According to AK13, a rhodium substitutional on tungsten (RhW) in wolframite-type WMgO4 in P2/c (1 in 8) has a net spin magnetization integrated over the cell of 2.999 μ_B and a largest local spin magnetic moment μ_spin of 1.304 μ_B.
At the PET-OMAD-S (machine-learned potential) level, niobium tantalum carbide (Nb3TaC3) in Cmcm shows a formation energy from the elements of -0.63 eV per atom.
According to MS0, Mg2Cu3Ga intermetallic in P6_3/mmc has a density of states N(E) averaged over approximately EF ± 0.4 eV of 0.268 states/eV per atom.
According to HISS, barium bismuth oxide (Ba3BiO) in Pm-3m (remark: doubtful) has a density of states N(E) averaged over approximately EF ± 0.4 eV of 0.541 states/eV per atom.
At the GGA-PBEsol level, SrCoNi2 intermetallic in R-3m shows a magnetic moment per atom of 0.53 μ_B/atom.
According to N12, U4ReOsAl6 intermetallic in P-3m1 (remark: doubtful: it includes the strain energy of another functional's geometry) has a formation energy from the elements of -0.24 eV per atom.
According to GGA-PBEsol, Ti3Co2IrRh3Al3 in Imm2 has a density of states N(E) averaged over approximately EF ± 0.4 eV of 0.500 states/eV per atom, a Hill-averaged shear modulus GH of 93.24 GPa, a Young's modulus (Voigt–Reuss–Hill average) of 244.4 GPa, a maximum phonon frequency at Γ (simulation cell) of 354.5 cm^-1, a formation energy referenced to the I-4m2 phases of TiIrRhAl and TiCoRhAl of 4.776 meV/atom and a Voigt-Reuss-Hill Poisson ratio ν_VRH of 0.311.
At the HSE level, the (10-10) surface of MgSn5 in P-62m (4.9 Å film) shows a work function φ of 4.26 eV.
According to r²SCAN, the (010) surface of InGa4NAs4 in Cm (5.9 Å film) has a CBM depth below vacuum of 4.43 eV.
According to PBEsol+DMFT, a neutral C interstitial in D019 Co3Pt in P63/mmc (24-atom cell) has a largest persistent d-electron local moment in the paramagnet of 0.917 μ_B and a largest instantaneous d-electron local moment of 1.672 μ_B.
At the PET-OMat-S (machine-learned potential) level, Nb3VAu2 intermetallic in Amm2 shows an isotropic aggregate VS of 2.000 km/s and a Debye characteristic temperature from elastic data of 260.2 K.
At the optPBE-vdW level, B1 CeSb shows a density of states N(E) averaged over approximately EF ± 0.2 eV of 3.113 states/eV per atom, an average electron speed at the Fermi level of 0.717 10⁵ m/s, a DOS spin polarization near EF of 87.41 % and a largest local spin magnetic moment μ_spin of 0.770 μ_B. In experiments on CeSb (Fm-3m), the ordered moment is 2.06 μB (for Ce).
According to r²SCAN, a neutral hydrogen interstitial defect (H_i) in LiIO3 in P3 (30-atom cell) has a maximum host-atom displacement Δr_max of 0.434 Å.
According to PBEsol+DMFT, a (001)-oriented surface of nickel germanide (NiGe) in P4/nmm (19.2 Å film) has a largest persistent d-electron local moment in the paramagnet of 0.051 μ_B, a largest instantaneous d-electron local moment of 0.989 μ_B and a m*/m_band of 1.150.
At the GGA-PBEsol level, an aluminum substitutional on iron (AlFe) in calcium manganese iron silicide (CaMnFeSi2) in I-4m2 (1 in 5) shows a ΔE_sub of 0.32 eV.
At the r²SCAN level, a (010)-oriented surface of Ti3Cu2Al4 intermetallic in C2/m (4.2 Å film) shows a calculated energy gap of 0.00 eV.
According to GGA-PBEsol, a (110)-oriented surface of Ta5W4Pt intermetallic in P4/mmm (9.1 Å film) has an E_surf of 2.88 J/m².
According to GGA-PBEsol, a (110)-oriented surface of Mg2Rh3In intermetallic in P4/mmm (4.4 Å film) has a work function φ of 4.12 eV.
At the PBEsol+DMFT level, a (100)-oriented surface of VMn2Al5 intermetallic in I4/mmm (5.7 Å film) shows a calculated energy gap of 0.00 eV.
At the r²SCAN level, a (001)-oriented surface of HfBa2S2Se2 in I4/mmm (16.2 Å film) shows a CBM depth below vacuum of 3.84 eV.
At the r²SCAN level, Ru3CoAl4 intermetallic in P4/mmm shows a unit cell dimension a of 2.950 Å and a unit-cell parameter c of 11.79 Å.
According to GGA-PBEsol, Sc2IrCo3 intermetallic in R-3m has a density of states N(E) averaged over approximately EF ± 0.4 eV of 1.233 states/eV per atom.
At the r²SCAN level, a 2D sheet of SiBiTe3 shows a CBM depth below vacuum of 3.86 eV.
At the HSE level, a neutral phosphorus antisite on the ruthenium site (PRu) in praseodymium ruthenium phosphide (PrRu4P12) in Im-3 (34-atom cell) (remark: doubtful: the run may have ended in a false, metastable or unconverged electronic or spin state) shows a density of states N(E) averaged over approximately EF ± 0.4 eV of 0.178 states/eV per atom, a DOS spin polarization near EF of 91.30 %, a net spin magnetization integrated over the cell of 5.022 μ_B and a largest local spin magnetic moment μ_spin of 2.369 μ_B.